First-principles data

KAsS₂ in Cc | the Bethe-Salpeter equation (on r2SCAN's bands) | E_b^BSE (lowest singlet exciton) 0.787 eV | energy of the first bright exciton relative to the lowest singlet exciton 0.000 meV | first bright exciton's total oscillator strength 1.16 per nm³ | first bright exciton's oscillator strength in its most strongly absorbed polarisation 3.5 per nm³ | ΔE_ST 299.2 meV
Sr₂H₂Se in I4/mmm | DFT-r2SCAN | volume 20.3 Å3/atom
CsAlO2 in Immm | DFT-r2SCAN | E_f -2.62 eV atom⁻¹
Mg₄As₂Se in R3̄m | r2SCAN+rVV10 | total magnetic moment per atom 0.00 μ_B/atom
SrAl₂SiO₆ in Cmcm | DFT-r2SCAN | E_f -3.19 eV atom⁻¹
Zn(ClO₄)₂ in P2₁/c | r2SCAN+rVV10 (remark: without LO-TO splitting) | highest-frequency Γ mode without LO–TO splitting 1280 1/cm
RhIr in C2/m | DFT-r2SCAN | crystallographic density D_x 17.57 g cm⁻³ | E_compound − E_competing phases -4 meV per atom | cohesive energy 6.31 eV atom⁻¹ | D(E_F) 0.94 per eV per atom
NaAg₂ in Fd3̄m | DFT-PBEsol | λ⟨ω²⟩ 28 meV² | ω_ln 9.9 meV
KNbWO₆ in R3m | DFT-HSE06 | computed E_g (direct) 3.40 eV | bandgap calculated with spin–orbit coupling (SOC) 3.32 eV
RbReO₃ in Pm3̄m | DFT-r2SCAN (remark: the magnetic order is undecided) | largest atom-resolved magnetic moment 0.23 μB | magnetisation μ_0M 0.00 T | Fermi-level spin polarization magnitude 0.0 % | energy of the lowest non-ferromagnetic order relative to the ferromagnetic state -1 meV per magnetic atom
Ba₄(O₂)Br₆ in P6₃mc | r2SCAN+rVV10 | E_compound − E_competing phases -10 meV per atom
Hg₅Sn₂F₁₂ in P1̄, start: r²SCAN | GW (G₀W₀@r2SCAN) | computed band gap E_g 3.52 eV
PrPd₂Hg₄Tl₃ in I4/mmm | a learned potential, Reuss's bound at 300 K, on a structure that the potential relaxed and DFT didn't | Reuss bulk modulus at 300 K from a machine-learning interatomic potential 64.8 GPa
Na₃LiTi₂O₆ in C2/m | DFT-r2SCAN | volume 10.3 Å3/atom
Ac₄Pb₃ in I4̄3d | DFT-PBEsol | mean linear thermal expansion coefficient at 300 K (full QHA, PBEsol) 12.6 10⁻⁶/K | fraction of the positive thermal expansion canceled by negative-Grüneisen modes at 300 K (PBEsol) 0.0 %
Na6Mg2Bi3Sb4 in P4/nmm | DFT-r2SCAN | E_f -0.43 eV atom⁻¹
K₂Na₂PtH₆ in R3̄m | DFT-r2SCAN | computed band gap E_g 0.00 eV
lead hafnate (PbHfO₃) in Amm2 | DFT-HSE06 | computed E_g (direct) 3.99 eV | crystallographic density D_x 10.02 g cm⁻³; vs measured: PbHfO3 (perovskite, Pbam): band gap 3.4 eV (optical measurement)
Li₂CdZn in F4̄3m | r2SCAN+rVV10 | E_f -0.20 eV atom⁻¹
AuCu3-type YPt₃ | phonons alone in r2SCAN, at 300 K | r2SCAN electron mean free path at 300 K 11.0 nm
MgCl2 in Pnma, gap: HSE06, wavelength: 589, thickness: 500 | r2SCAN+rVV10 with independent particles and HSE06's gap, at 589 nm | refractive index at 589 nm (for photon energies below the direct gap) 1.74 | birefringence at 589 nm (if below the direct band gap) 0.019
ThRh₂Ge₂ in I4/mmm | DFT-r2SCAN | smallest principal plasma frequency 3.25 eV | largest principal value of the plasma frequency tensor 4.59 eV | root-mean-square band velocity at E_F 3.83 10⁵ m/s | electron mean free path–resistivity product λρ_0 14.8 10⁻¹⁶ Ω m² | best-axis resistivity scaling figure of merit ρ_0 × λ 11.1 10⁻¹⁶ Ω m² | product of bulk resistivity and mean free path along the least favourable axis 17.9 10⁻¹⁶ Ω m²
AgNbMoO₆ in P2₁ | DFT-r2SCAN | total magnetic moment per atom 0.00 μ_B/atom
SrCa₂Cu₂N₃ in I4/mmm | DFT-r2SCAN | volume 16.3 Å3/atom